* PbSn (Pmma), (100)-oriented surface, thickness t = 9.5 Å: PBE+SOC work function 4.0 eV
* Sn3SSe3Te2, substitutional As on the Se site (As_Se) (site 3 of 3) in a sheet, dopant: As, 16.7%: PBEsol+D3(BJ) (remark: doubtful: the k-mesh, or the interpolation on it, may be too coarse) work function 5.6 eV
* alpha-silver gallate, (10-10)-oriented surface, thickness t = 4.3 Å: DFT (PBEsol) work function 5.6 eV
* ZrTiGeSi3 (C2), (100) surface, 4.4 Å film: r2SCAN meta-GGA work function 4.0 eV
* rocksalt tantalum(IV) carbide (Fm-3m), (001)-oriented surface, thickness t = 17.9 Å: RPBE work function 3.5 eV; vs observed: work function = 4.3 eV ((001) face, experiment quoted from Aizawa)
* Ag2PdSn (Pmmn), (100)-oriented surface, thickness t = 7.0 Å: r2SCAN meta-GGA work function 4.5 eV
* ε-FeSi-type nickel monosilicide, (001)-oriented surface, thickness t = 4.5 Å: DFT (PBE) work function 4.7 eV; vs observed: NiSi (Pnma): work function = 4.82 eV
* HfSeTe, sheet: SCAN work function 4.8 eV
* fcc calcium metal (Fm-3m), (110)-oriented surface, thickness t = 11.7 Å: DFT (PBE) work function 2.8 eV; vs observed: Ca (fcc, Fm-3m): work function = 2.9 eV
* gallium monoselenide (P63/mmc), (11-20)-oriented surface, thickness t = 13.4 Å: PW91 work function 4.9 eV; vs observed: GaSe (P-6m2): work function = 5.2 eV (ultraviolet photoemission in ultrahigh vacuum)
* ZrPtGe2 (Pmn21), (100)-oriented surface, thickness t = 8.2 Å: DFT (PBEsol) work function 4.2 eV
* copper monoxide (P42/mmc), (101)-oriented surface, thickness t = 10.1 Å: DFT (PBEsol) work function 5.5 eV; vs observed: CuO (C2/c): work function = 5.34 eV (photoemission)
* B2 HfRu (Pm-3m), (110) surface, 9.2 Å film: DFT (PBE) work function 4.4 eV
* NbW3S8 (Cm), sheet, 1 layer: PBE+D3(BJ) work function 5.7 eV
* rocksalt zirconium(III) nitride (Fm-3m), (001)-oriented surface, thickness t = 20.4 Å: DFT (PBEsol) work function 2.3 eV; vs observed: ZrN (Fm-3m): work function = 3.9 eV
* PdNiGeSi (P21/m), (001)-oriented surface, thickness t = 6.0 Å: r2SCAN+rVV10 work function 4.6 eV
* TiNbO4 (Cmmm), (010)-oriented surface, thickness t = 6.8 Å: vdW-DF-C09 work function 4.2 eV
* Ti4VCN4 (Immm), (001)-oriented surface, thickness t = 14.9 Å: r2SCAN meta-GGA work function 3.2 eV
* B20 iron monosilicide, (001)-oriented surface, thickness t = 8.8 Å: optB88-vdW (remark: doubtful) work function 4.8 eV
* In2PAs (R-3m), (11-20)-oriented surface, thickness t = 9.8 Å: DFT (PBE) work function 4.5 eV
* LaNiSnH2 (P63/mmc), (11-20) surface, 8.9 Å film: DFT (PBE) work function 3.9 eV
* YRe2 (P63/mmc), (10-10) surface, 14.1 Å film: r2SCAN meta-GGA work function 3.2 eV
* HfZrNbN3 (P3m1), (11-20) surface, 8.0 Å film: DFT (PBE) work function 3.4 eV
* elemental ruthenium, (111)-oriented film, around 11 Å in thickness: r2SCAN meta-GGA work function 4.9 eV